{"formula": "thallium manganese oxide (TlMnO4)", "sg": "Pnma", "xc": "r2SCAN meta-GGA", "atomic volume [Å³/atom]": 15.6}
{"formula": "lanthanum scandium selenide (LaScSe3)", "sg": "Pnma", "xc": "HSE06 hybrid DFT", "atomic volume [Å³/atom]": 25.8}
{"formula": "potassium nickel oxide (K3NiO2)", "sg": "P42/mnm", "xc": "r2SCAN meta-GGA", "atomic volume [Å³/atom]": 21.0, "experiment": "K3NiO2 (P41212): volume 21.34 Å³/atom (diffraction)"}
{"formula": "thallium tantalum sulfide (TlTaS3)", "sg": "Pna21", "xc": "r2SCAN meta-GGA", "atomic volume [Å³/atom]": 29.2, "experiment": "TlTaS3 (Pnma): volume 22.97 Å³/atom (diffraction)"}
{"formula": "CaTiIrO6", "sg": "P21", "xc": "r2SCAN+rVV10", "atomic volume [Å³/atom]": 11.9}
{"formula": "Hg4TeI2", "sg": "C2", "xc": "rev-vdW-DF2", "atomic volume [Å³/atom]": 33.6}
{"formula": "La-Mg-Ni compound LaMgNi", "sg": "Pnma", "xc": "GGA-PBE", "atomic volume [Å³/atom]": 22.4}
{"formula": "Ru-Be compound Ru2Be", "sg": "Fddd", "xc": "DFT-LDA", "atomic volume [Å³/atom]": 11.1}
{"formula": "CsTa(PO4)2", "sg": "C2/m", "xc": "r2SCAN meta-GGA", "atomic volume [Å³/atom]": 16.9}
{"formula": "Cs3KSn4", "sg": "Cmcm", "xc": "r2SCAN meta-GGA", "atomic volume [Å³/atom]": 51.5}
{"formula": "beryllium fluoride (BeF2)", "sg": "P3121", "xc": "GGA-PBE", "atomic volume [Å³/atom]": 14.1, "experiment": "BeF2 (P6222): volume 12.43 Å³/atom (diffraction)"}
{"formula": "sodium neodymium sulfide (NaNdS2)", "sg": "R-3m", "xc": "r2SCAN+rVV10", "atomic volume [Å³/atom]": 24.0}
{"formula": "Li2AlCrO4", "sg": "C2/m", "xc": "r2SCAN+U", "atomic volume [Å³/atom]": 8.4}
{"formula": "LiYSiO4", "sg": "Cc", "xc": "r2SCAN meta-GGA", "atomic volume [Å³/atom]": 11.1}
{"formula": "RbMg(CO3)F", "sg": "P-6c2", "xc": "HSE06 hybrid DFT", "atomic volume [Å³/atom]": 14.1, "experiment": "RbMg(CO3)F (P-62m): volume 13.21 Å³/atom (293 K, diffraction)"}
{"formula": "bismuth telluride (Bi2Te3)", "sg": "Pnma", "xc": "GGA-PBE", "atomic volume [Å³/atom]": 37.9, "experiment": "Bi2Te3 (R-3m): volume 33.95 Å³/atom (diffraction)"}
{"formula": "C15 YNi2", "case": "nonmagnetic calculation", "xc": "GGA-PBE", "atomic volume [Å³/atom]": 15.5, "experiment": "YNi2 (Fd-3m): volume 15.43 Å³/atom (diffraction)"}
{"formula": "Zn2W3O8", "sg": "R3m", "xc": "r2SCAN meta-GGA", "atomic volume [Å³/atom]": 11.5}
{"formula": "barium scandium vanadium oxide (Ba2ScVO6)", "sg": "R-3m", "xc": "r2SCAN+rVV10", "atomic volume [Å³/atom]": 13.7}
{"formula": "Na3AlF6", "sg": "R3", "xc": "r2SCAN meta-GGA", "atomic volume [Å³/atom]": 11.9, "experiment": "Na3AlF6 (P21/c): volume 11.79 Å³/atom (295 K, diffraction)"}
{"formula": "RbCoO2", "sg": "P21/c", "xc": "r2SCAN+U", "atomic volume [Å³/atom]": 17.6}
{"formula": "lithium chromium nitride (Li9Cr2N7)", "sg": "R3", "xc": "r2SCAN meta-GGA", "atomic volume [Å³/atom]": 9.8}
{"formula": "lanthanum chromium oxide (La2CrO6)", "sg": "C2/c", "xc": "GGA-PBE", "atomic volume [Å³/atom]": 14.5, "experiment": "volume 14.26 Å³/atom (diffraction)"}
{"formula": "cesium sulfide (Cs2S2)", "sg": "P-62m", "xc": "r2SCAN+rVV10", "atomic volume [Å³/atom]": 38.7, "experiment": "Cs2S2 (Immm): volume 43.97 Å³/atom (diffraction)"}
{"formula": "cubic BiF3", "xc": "r2SCAN meta-GGA", "atomic volume [Å³/atom]": 11.6, "experiment": "volume 12.09 Å³/atom (295 K, diffraction)"}
{"formula": "ZnAl2Se4", "sg": "I-4", "xc": "HSEsol", "atomic volume [Å³/atom]": 23.5, "experiment": "volume 23.58 Å³/atom (diffraction)"}
{"formula": "Ca-Cu-Ga compound CaCuGa", "sg": "Pnma", "xc": "r2SCAN meta-GGA", "atomic volume [Å³/atom]": 19.3}
{"formula": "VMo4B15", "sg": "P-6m2", "xc": "GGA-PBE", "atomic volume [Å³/atom]": 8.4}
{"formula": "ordered Cs0.8Rb0.2Br", "sg": "R-3m", "xc": "r2SCAN+rVV10", "atomic volume [Å³/atom]": 37.8}
{"formula": "yttrium gallium germanide (Y2GaGe2)", "sg": "Immm", "xc": "r2SCAN meta-GGA", "atomic volume [Å³/atom]": 21.5}
{"formula": "Lu4BiO4Br", "sg": "P-1", "xc": "r2SCAN meta-GGA", "atomic volume [Å³/atom]": 18.3}
{"formula": "YRhP", "sg": "Pnma", "xc": "r2SCAN meta-GGA", "atomic volume [Å³/atom]": 17.1}